* Al2AgNaS4 (I-4), -1% biaxial strain in the (001) plane: N12 E_strain 0.722 meV/atom, average in-plane normal stress (+ tensile, − compressive) -0.488 GPa
* Cs4ZnSb2 (R-3m): PBEsol+SOC ΔEf -0.45 eV per atom
* gamma-InSe, +1.5% uniaxial strain along [1-100]: PBEsol+D3 volume per atom 28.6 Å³ per atom
* GaSbO4 (C2/m): r²SCAN average distance from the Ga site to its 6 nearest neighbors 2.005 angstrom
* Si2SO3 (C2): r2SCAN+D3(BJ)-ATM volume per atom 16.2 Å³ per atom
* Mo4TeSSe6 (Cm): r2SCAN+D3(BJ) me* 0.75 m_0
* GeS2 (P3_121), -0.75% biaxial strain in the (0001) plane: HSE06 calculated Eg^dir 3.108 eV, E_strain 0.500 meV/atom, average in-plane normal stress (+ tensile, − compressive) -0.462 GPa
* RhCsF6 (R-3): GAM ΔEf -1.89 eV per atom
* GaCu2LaGe (I4mm), on the lattice of LaRh2GaGe: HSE06 calculated electronic band gap 0.00 eV
* W3Ta2C5 (Amm2): PBEsol volume per atom 10.7 Å³ per atom
* Sc2PdAg (Fm-3m): LDA near-Fermi-level density of states (DOS, window half-width ≈ 0.2 eV) 0.831 states/eV per atom, average Fermi velocity 4.600 10⁵ m/s
* cubic perovskite ZnKF3, at 20 GPa: AFQMC volume per atom 11.3 Å³ per atom; vs expt.: ZnKF3 (Pm-3m) at ambient pressure: volume = 13.29 Å³/atom (diffraction)
* Ge5Si2C (P3m1), -0.75% uniaxial strain along [11-20]: PBEsol minimum optical phonon frequency ω_min at the Γ point (imaginary modes negative) 57.32 cm⁻¹
* Zn2ZrAg (Amm2): HSE06 (remark: doubtful: it includes the strain energy of another functional's geometry) ΔEf -0.10 eV per atom
* SnCo2Mn (Fm-3m), -3% uniaxial strain along [110]: SevenNet-l3i5 (machine-learned potential) minimum optical phonon frequency ω_min at the Γ point (imaginary modes negative) 122.5 cm⁻¹
* Mo2TaSi2C5 (P3m1): HSE06 shear modulus (VRH average) 85.99 GPa, VRH Young's modulus 229.8 GPa, elastic tensor component C11 370.7 GPa, elastic tensor component C12 139.1 GPa, elastic tensor component C13 159.9 GPa, elastic tensor component C33 465.2 GPa
* Au2Ca2AsP (C2/m): PET-OMat-S+D3(BJ) (machine-learned potential) ΔEf -0.90 eV per atom
* W2MoAl (P42/mmc): PET-OMAD-S (machine-learned potential) shear modulus (VRH average) 132.1 GPa, VRH Young's modulus 335.3 GPa, elastic tensor component C11 482.1 GPa, elastic tensor component C12 119.8 GPa, elastic tensor component C13 124.2 GPa, elastic tensor component C33 476.7 GPa
* Sn2Cd3MgO8 (R-3m): PBEsol volume per atom 13.2 Å³ per atom
* HgMgGe2As3P (P1): HSE06 volume per atom 24.2 Å³ per atom
* Ca2HfZrSbP3 (Pm), -0.5% biaxial strain in the (001) plane: PBEsol minimum optical phonon frequency ω_min at the Γ point (imaginary modes negative) 82.74 cm⁻¹
* In4NP3 (R3m), +1% biaxial strain in the (0001) plane: r²SCAN lattice parameter a 4.062 angstrom, lattice parameter c 39.32 angstrom, mass density 5.020 g cm⁻³, average nearest-neighbor distance 2.418 angstrom, shortest P–neighbor distance in the first coordination shell 2.517 angstrom, longest P–X distance (X = first-shell neighbor) 2.554 angstrom
* KCdSbBr6 (P312): PBEsol+D3(BJ) volume per atom 32.4 Å³ per atom
* AlPd2Pt (P4/mmm), on the lattice of PtPd2In: r2SCAN-L near-Fermi-level density of states (DOS, window half-width ≈ 0.2 eV) 0.854 states/eV per atom, average Fermi velocity 3.445 10⁵ m/s